Calculated properties

We ran GGA-PBEsol on Heusler MnCo$_2$Si (+2% isotropic strain within the (111) plane) and found that its lattice constant a is 5.614 Å, its density is 7.545 g/cm³, its mean distance to the nearest neighbour is 2.376 Å, its shortest distance from Mn to its first shell of neighbours is 2.391 Å, its longest distance from Mn to its first shell of neighbours is 2.444 Å and its strain normal to the (111) plane is -1.092 %. In experiments on unstrained MnCo2Si (Fm-3m), a = 5.646 Å (powder X-ray diffraction).